First-principles data

rock-salt TmTe (Fm-3m), 4f electrons in the valence
functional: LDA
volume per atom: 28 Å³/atom
experiment: volume = 31.95 Å³/atom (diffraction)

FePS3 (iron thiophosphate) (#12)
functional: BLYP
remark: it relaxed far from the starting structure; without LO-TO splitting
maximum zone-center phonon frequency (no LO-TO splitting): 516 cm⁻¹
experiment: highest zone-centre phonon = 579 cm⁻¹ (single crystal, 295 K, Raman)

CaSnSiO5 (C2/c)
functional: rev-vdW-DF2
a-axis length: 6.705 Å
b-axis length: 8.960 Å
c-axis length: 7.176 Å
∠(a, c): 113.35 degrees
experiment: a = 6.668 Å (X-ray diffraction, on the paper's own axes)

CsVO3 (caesium metavanadate) (#57), geometry: r2SCAN
functional: mTASK
calculated energy band gap: 4.2 eV
experiment: optical gap = 3.37 eV (powder, indirect transition, Tauc plot)

CaWO4 (I41/a)
functional: revTPSS
remark: without LO-TO splitting
maximum zone-center phonon frequency (no LO-TO splitting): 905 cm⁻¹
experiment: highest zone-centre phonon = 910 cm⁻¹ (spontaneous Raman)

γ'-molybdenum monocarbide (#194)
functional: rev-vdW-DF2
ΔEf: 0.0 eV/atom
experiment: MoC (phase not stated): formation enthalpy = -28.5 kJ/mol, or -0.148 eV/atom (298.15 K)

Ba2ZnV2O8 (#14)
functional: SCAN
ΔEf: -2.9 eV/atom

NaYbS2 (#166)
functional: HSE
spin magnetic moment of Yb: 0.97 μ_B

ilmenite ferrous titanate
functional: HSE
ΔEf: -2.6 eV/atom
experiment: formation enthalpy = -1246.4 kJ/mol (298 K)

rutile manganese difluoride
functional: rev-vdW-DF2
isotropic shear modulus: 26.9 GPa
orientation-averaged Young's modulus: 73.4 GPa
Poisson coefficient ν in the isotropic approximation: 0.364
elastic constant C11: 102 GPa
elastic constant C12: 82.8 GPa
elastic constant C13: 73.6 GPa
experiment: shear modulus = 29.99 GPa (rutile, 293 K, Hill average of single-crystal constants, pulse ultrasonic), Poisson's ratio = 0.343 (rutile, 298 K, Hill average from single-crystal elastic constants, resonance), C11 = 103 GPa (rutile, single crystal, ultrasonic light diffraction), C12 = 79.7 GPa (295 K, average of earlier room-temperature measurements), C13 = 72.6 GPa (single crystal, 200 K, ultrasonic velocity)

Ca5(BO3)3F (#8)
functional: HSE
volume per atom: 13 Å³/atom
experiment: volume = 12.59 Å³/atom (diffraction)

Tl2TeBr6 (P4/mnc), on the r2SCAN+rVV10 structure
functional: B3LYP
calculated smallest direct band-gap energy Eg,dir: 3.25 eV
experiment: optical gap = 2.06 eV (optical)

alpha-beryllium dichloride, r2SCAN+rVV10 optimized structure
functional: diffusion Monte Carlo
cohesive energy E_coh: 3.70 eV/atom
experiment: BeCl2 (phase not stated): cohesive energy = 1058.1 kJ/mol (298 K, enthalpy of atomisation at 298.15 K)

vuorelainenite (MnV2O4)
functional: PBE+U
isotropic shear modulus: 55.5 GPa
orientation-averaged Young's modulus: 149 GPa
Poisson coefficient ν in the isotropic approximation: 0.343
elastic constant C11: 231 GPa
elastic constant C12: 109 GPa
elastic constant C13: 133 GPa

Cu2CoSnS4 (CCoTS) (#121)
functional: r²SCAN
cohesive energy E_coh: 3.92 eV/atom

full-Heusler Ru2VSi
functional: r2SCAN0
spin magnetic moment of V: 1.08 μ_B